DFT results

LaAgOSe (P4/nmm) (+2% uniaxial strain along [001]) was studied in PBEsol (remark: doubtful), where its mean high-frequency relative permittivity equals 7.861 and its orientationally averaged refractive index in the long-wavelength limit equals 2.804.
Within r²SCAN, trigonal Cs$_{6}$OSe$_{2}$ (P$\bar{3}$m1) (on the lattice of Cs6OPo2) is found to have a mean high-frequency relative permittivity of 3.721 and an orientationally averaged refractive index in the long-wavelength limit of 1.929.
Within r2SCAN+D3(BJ), SrLaAgS3 (C2/m) is found to have a mean high-frequency relative permittivity of 5.941 and an orientationally averaged refractive index in the long-wavelength limit of 2.438.
RbLaO2 (P63/mmc) was studied in LDA, where its mean high-frequency relative permittivity equals 3.848, its orientationally averaged refractive index in the long-wavelength limit equals 1.962 and its birefringence Δn (n$_{e}$ − n$_{o}$) equals -0.152.
Within EV93, hexagonal RbScTe$_{2}$ (P6$_{3}$/mmc) (-0.8% biaxial strain in the (0001) plane) is found to have a mean high-frequency relative permittivity of 7.341 and an orientationally averaged refractive index in the long-wavelength limit of 2.709.
monoclinic lead hafnium oxide (Cm) was studied in PBEsol, where its mean high-frequency relative permittivity equals 6.072 and its orientationally averaged refractive index in the long-wavelength limit equals 2.464.
Within PBEsol, YBiOS2 (Ima2) is found to have a mean high-frequency relative permittivity of 10.13 and an orientationally averaged refractive index in the long-wavelength limit of 3.183.
Within PBEsol, orthorhombic CdZn$_{3}$S$_{2}$Se$_{2}$ (Amm2) (on the lattice of MgZn3S2Se2) (remark: doubtful) is found to have a mean high-frequency relative permittivity of 6.857 and an orientationally averaged refractive index in the long-wavelength limit of 2.619.
tetragonal Ag$_{2}$ZnSiSe$_{4}$ (I$\bar{4}$2m) (on the lattice of Ag2ZnSiS4) was studied in PBEsol (remark: doubtful), where its mean high-frequency relative permittivity equals 8.793 and its orientationally averaged refractive index in the long-wavelength limit equals 2.965.
monoclinic hafnium(IV) sulfide (P2$_{1}$/c) was studied in PBEsol (remark: doubtful), where its mean high-frequency relative permittivity equals 11.65 and its orientationally averaged refractive index in the long-wavelength limit equals 3.414. Measurements on HfS2 (P-3m1) find an electronic permittivity of 6.2 (in the basal plane, infrared reflectivity) and a refractive index of 2.49.
Within PBEsol, orthorhombic Sr$_{2}$HfSe$_{4}$ (Pbam) (on the lattice of Sr2HfS4) (remark: doubtful) is found to have a mean high-frequency relative permittivity of 8.324 and an orientationally averaged refractive index in the long-wavelength limit of 2.885.
delafossite InCuO$_{2}$ was studied in r²SCAN (remark: doubtful), where its mean high-frequency relative permittivity equals 4.990 and its orientationally averaged refractive index in the long-wavelength limit equals 2.234.
monoclinic Ca$_{6}$Si$_{2}$SO (C2/m) was studied in PBEsol (remark: doubtful), where its mean high-frequency relative permittivity equals 12.67 and its orientationally averaged refractive index in the long-wavelength limit equals 3.560.
Within r²SCAN, monoclinic CsCdHgGaSe$_{4}$ (C2) is found to have a mean high-frequency relative permittivity of 5.491 and an orientationally averaged refractive index in the long-wavelength limit of 2.343.
tetragonal BaSrTa$_{2}$N$_{2}$O$_{4}$ (I4mm) was studied in r²SCAN, where its mean high-frequency relative permittivity equals 5.291 and its orientationally averaged refractive index in the long-wavelength limit equals 2.300.
Ca2CdZn3Se6 (P3m1) was studied in r²SCAN, where its mean high-frequency relative permittivity equals 5.417 and its orientationally averaged refractive index in the long-wavelength limit equals 2.327.
PbCl2-type calcium difluoride was studied in r²SCAN, where its mean high-frequency relative permittivity equals 2.330 and its orientationally averaged refractive index in the long-wavelength limit equals 1.526. In the lab, CaF2 (Fm-3m) shows a refractive index of 1.4 (at 4000 nm). In the lab, CaF2 (fluorite, Fm-3m) shows an electronic permittivity of 2.05 (300 K, FT-IR reflectivity and transmittance with Lorentz fit).
trigonal Ca$_{2}$PH (P$\bar{3}$m1) was studied in PBEsol (remark: doubtful), where its mean high-frequency relative permittivity equals 6.747 and its orientationally averaged refractive index in the long-wavelength limit equals 2.598.
tetragonal In$_{2}$Ga$_{3}$AlP$_{6}$ (P$\bar{4}$m2) was studied in PBEsol (remark: doubtful), where its mean high-frequency relative permittivity equals 10.52, its direction-averaged lattice contribution to the thermal conductivity at 300 K equals 31.43 W/(m K), its lattice thermal conductivity κ$_{⊥}$ (normal to c) at 300 K equals 36.26 W/(m K), its lattice thermal conductivity parallel to c (300 K) equals 21.77 W/(m K), its mean κ$_{lat}$ of the monoisotopic crystal at T = 300 K equals 32.16 W/(m K) and its orientationally averaged refractive index in the long-wavelength limit equals 3.244.
Within r²SCAN, cubic NaK$_{2}$P (Fm$\bar{3}$m) (remark: doubtful) is found to have a mean high-frequency relative permittivity of 6.953 and an orientationally averaged refractive index in the long-wavelength limit of 2.637.
Within r²SCAN, cubic Mg$_{2}$SiSe$_{4}$ (Fd$\bar{3}$m) (remark: doubtful) is found to have a mean high-frequency relative permittivity of 7.109 and an orientationally averaged refractive index in the long-wavelength limit of 2.666.
Within r2SCAN+D4, tetragonal MgK$_{2}$ZnH$_{5}$F (I4mm) is found to have a mean high-frequency relative permittivity of 3.556 and an orientationally averaged refractive index in the long-wavelength limit of 1.886.
Within r2SCAN+D3(BJ)-ATM, triclinic Ga$_{2}$Si$_{2}$S$_{3}$O$_{3}$ (P1) (on the lattice of Al2Si2S3O3) is found to have a mean high-frequency relative permittivity of 5.576 and an orientationally averaged refractive index in the long-wavelength limit of 2.361.
ZnCl2 (I-42d) was studied in r²SCAN, where its mean high-frequency relative permittivity equals 2.838, its orientationally averaged refractive index in the long-wavelength limit equals 1.685 and its birefringence Δn (n$_{e}$ − n$_{o}$) equals 0.030. Measurements on ZnCl2 (I-42d) find a refractive index of 1.713 (α, at 589 nm, higher of two principal indices).